- orthorhombic BaZnS2 [Pnma]: r2SCAN+rVV10 computed least direct gap 2.18 eV
- TaNbO4 [C2/m]: HSE06 hybrid DFT computed least direct gap 1.15 eV, computed band gap with spin-orbit coupling 0.84 eV, computed least direct gap with spin-orbit coupling 1.15 eV
- triclinic V2O3 [P1]: HSE06 hybrid DFT computed least direct gap 2.54 eV [experimental value: V2O3 (monoclinic, antiferromagnetic insulator, C2/c): band gap 0.75 eV (single crystal, optical conductivity)]
- monoclinic NaCoH2BP2O9 [P21/c]: HSE06 hybrid DFT computed least direct gap 4.94 eV
- trigonal AgInGa2Br8 [P-3]: HSE06 hybrid DFT computed least direct gap 3.87 eV, computed band gap with spin-orbit coupling 3.77 eV
- orthorhombic NaGe2N3 [Cmc21]: HSE06 hybrid DFT computed least direct gap 4.13 eV, computed band gap with spin-orbit coupling 4.00 eV
- rhombohedral Tl2RaS2 [R-3m]: HSE06 hybrid DFT computed least direct gap 2.30 eV, computed band gap with spin-orbit coupling 2.06 eV, computed least direct gap with spin-orbit coupling 2.06 eV
- RbRhF4 [I4/mcm]: HSE06 hybrid DFT computed least direct gap 2.76 eV, computed band gap with spin-orbit coupling 2.69 eV
- Rb3Np(PO4)2 [C2/m]: HSE06 hybrid DFT computed least direct gap 3.26 eV
- trigonal CaMg2As2 [P-3m1]: GW (G₀W₀@r2SCAN) computed least direct gap 2.87 eV, quasiparticle weight at valence top 0.77, quasiparticle weight at conduction bottom 0.79, computed band gap with spin-orbit coupling 2.43 eV, computed least direct gap with spin-orbit coupling 2.81 eV
- monoclinic CoCrS3 [P21/m]: HSE06 hybrid DFT computed least direct gap 1.36 eV
- tetragonal AlTi2O4 [I-4]: HSE06 hybrid DFT computed least direct gap 1.14 eV